Within PBEsol+DMFT, Ba2HfMnO6 (Fm-3m) (remark: not the ground state) is found to have a largest screened d-shell local moment in the paramagnetic phase of 2.978 Bohr magnetons and a largest instantaneous d-electron local moment of 3.180 Bohr magnetons.
Au2Ta3 (I4/mmm) was studied in r2SCAN meta-GGA, where its lowest zone-centre optic mode frequency (negative when imaginary) equals 92.23 1/cm.
Al5Bi2PSb2 (R3m) was studied in HSE06 hybrid DFT, where its theoretical minimum direct band gap equals 0.409 eV.
Within r2SCAN meta-GGA, Pd3Zn (Pm-3m) (remark: without LO-TO splitting) is found to have a top zone-centre optical mode of 221 1/cm.
MgNiO2 (I41/amd) (+1% biaxial strain in the (001) plane) was studied in rigid-ion Morse (force field) (remark: not the ground state), where its strain energy E_s equals 1.961 meV atom⁻¹ and its direction-averaged in-plane stress σ_ip (positive for tension) equals 3.269 GPa.
Within HSE06 hybrid DFT, KCu3SSe (P3m1) is found to have an incompressibility of 15 GPa.
Within PBEsol+D3(BJ), lead tetrachloride (I-42m) (pressure: 6 GPa) is found to have a lowest zone-centre optic mode frequency (negative when imaginary) of 51.54 1/cm.
Experiment gives unstrained CaTe (Fm-3m) an optical gap of 4.1 eV. Within HSE06 hybrid DFT, B1 calcium telluride ((110)-plane biaxial strain: +3%) is found to have a theoretical E_g of 2.29 eV.
Within DFT-LDA, Sc4B2SbTe (P-6m2) (on the lattice of Sc4C2SbTe) is found to have a density of electronic states g(E) within roughly 0.2 eV on either side of the Fermi level of 0.758 states/eV per atom.
Al7GaN8 (Cmmm) ((001)-plane biaxial strain: +2%) was studied in HSE06 hybrid DFT, where its theoretical E_g equals 4.38 eV.
CdMg3S3Te (R3m) (-0.5% uniaxial strain parallel to [11-20]) was studied in r2SCAN meta-GGA, where its static k value equals 7.4.
Measurements on unstrained CdAl2S4 (tetragonal, I-4) find a band gap of 4.2 eV (approximate). cadmium thioaluminate (R-3m) (lattice fixed to that of MgAl2S4) was studied in HSE06+D3(BJ), where its theoretical E_g equals 2.26 eV.